HSE06 gives Pd2YMg2 in #139 an atomic volume of 20.3 Å3/atom.
PBEsol predicts that Rb2CsSbF6 in #146 has an atomic volume of 21.8 Å3/atom.
MACE-MPA-0 (machine-learned potential) predicts that hexagonal VB2 (-1.5% uniaxial strain along [0001]) has an atomic volume of 7.8 Å3/atom. Measurements on unstrained VB2 (P6/mmm) find a volume of 7.82 Å³/atom (diffraction).
r²SCAN gives Mo2Cr3Fe in R-3m (-1.5% uniaxial strain along [11-20]) an atomic volume of 12.5 Å3/atom.
optPBE-vdW predicts that CoAl2 in I4/mmm has an atomic volume of 13.0 Å3/atom.
HISS predicts that GeSn2 in #156 has an atomic volume of 30.4 Å3/atom.
r²SCAN predicts that HgZnAg8Ba2 in #187 has an atomic volume of 22.8 Å3/atom.
PBEsol predicts that AuNiIr4 in #123 has an atomic volume of 14.0 Å3/atom.
r²SCAN gives WMnBaO6 in #149 (+2% uniaxial strain along [11-20]) an atomic volume of 14.5 Å3/atom.
PET-OMAD-S (machine-learned potential) gives WAgGa2 in P4/mmm an atomic volume of 15.4 Å3/atom.
MACE-MPA-0+D3(BJ) (machine-learned potential) gives NbGaPb2O6 in #87 an atomic volume of 12.8 Å3/atom.
PET-MAD-S 1.6 (machine-learned potential) gives rock-salt TiN in Fm-3m (-1% biaxial strain in the (111) plane) an atomic volume of 9.4 Å3/atom. When unstrained TiN (Fm-3m) is measured, the volume is 9.51 Å³/atom (diffraction).